MnCrOF2 (space group P1) / r²SCAN+U / volume 12.7 Å³/atom
Co2Ni4Si3 (space group Pnma) / r2SCAN meta-GGA / volume 10.5 Å³/atom
ScMo(BO3)2 (space group C2/c) / BEEF-vdW / volume 10.3 Å³/atom
Ni9O10 (space group P-1) / r²SCAN+U / volume 9.4 Å³/atom
MgPdTe2 (space group P4/mmm), no spin / r2SCAN meta-GGA / volume 23.5 Å³/atom
MgInZrN3 (space group P3m1) / r2SCAN meta-GGA / volume 12.7 Å³/atom
Ca2OTe (space group Cmcm) / r2SCAN meta-GGA / volume 24.0 Å³/atom
BaCaCo4O7 (space group Pna2_1) / r²SCAN+U / volume 13.6 Å³/atom
Bi2FeTe5 (space group P1) / r²SCAN+rVV10 / volume 33.6 Å³/atom
Sn2VO3(BO3) (space group P1) / r²SCAN+rVV10 / volume 13.3 Å³/atom
Mn2PN3 (space group Cmc21) / r2SCAN meta-GGA / volume 11.0 Å³/atom
Mg3O2(SeO3) (space group P2/c) / r²SCAN+rVV10 / volume 10.4 Å³/atom
Bi2Cu3O6 (space group R-3m) / r²SCAN+U+rVV10 / volume 14.9 Å³/atom
In2Al3N5 (space group P2_1) / r2SCAN meta-GGA / volume 12.2 Å³/atom
BaCaGa4O8 (space group Imm2) / r2SCAN meta-GGA / volume 14.0 Å³/atom [experimental value: volume 14.01 Å³/atom (293 K, diffraction)]
Li18Rh4Be3H15 (space group I4mm) / r2SCAN meta-GGA / volume 9.1 Å³/atom